DFT results

Q: What does GGA-PBE give for LiPd2BiO4 (space group P4/nmm, tetragonal)?
A: The lattice parameter along the a axis is 6.986 Å, the cell length c is 4.420 Å, the density ρ is 7.586 g cm⁻³, the average nearest-neighbor distance is 2.018 Å and the average nearest-neighbor distance around Bi (CN = 4) is 2.265 Å.
Measurements on it find a = 6.911, c = 4.356 Å (diffraction).

Q: What does GGA-PBE give for HfMo (space group Cmmm, orthorhombic)?
A: The lattice parameter along the a axis is 3.356 Å, the b-axis lattice constant is 4.905 Å, the cell length c is 4.462 Å, the density ρ is 12.41 g cm⁻³, the average nearest-neighbor distance is 2.792 Å and the shortest interatomic contact is 2.792 Å.

Task: estimate the GGA-PBE result for a Co2NiAl(100) slab (space group I4/mmm, tetragonal) (5.3 Å film).
Answer: net spin moment 0.8 μB per atom

Q: What does TPSS give for Zr on the Hf site (Zr_Hf) in TiHfCN (space group R3m, rhombohedral) (1 in 7) (remark: doubtful: it includes the strain energy of another functional's geometry)?
A: The ΔE_sub is 0.2 eV.

Task: estimate the GGA-PBEsol result for TaNb2N3 (space group P-6m2, hexagonal).
Answer: electronic density of states near the Fermi level (within about 0.4 eV) 0.107 states/eV per atom

Q: What does PET-OMat-S (machine-learned potential) give for a HfZrAl6(100) slab (space group I4mm, tetragonal) (8.0 Å film)?
A: The specific surface energy is 1.6 J/m2.

Task: estimate the PBEsol+D3(BJ) result for rock-salt CsF (space group Fm-3m).
Answer: theoretical maximum gap around the Fermi energy 5.400 eV and theoretical highest occupied to lowest unoccupied eigenvalue gap 5.400 eV
Experimentally, it has a band gap of 9.9 eV (rocksalt).

Q: What does GGA-PBEsol give for Zr4CuAuSe8 (space group F-43m, cubic)?
A: The mixing enthalpy with respect to Fd-3m Zr2CuSe4 and Fd-3m Zr2AuSe4 is 4.891 meV/atom.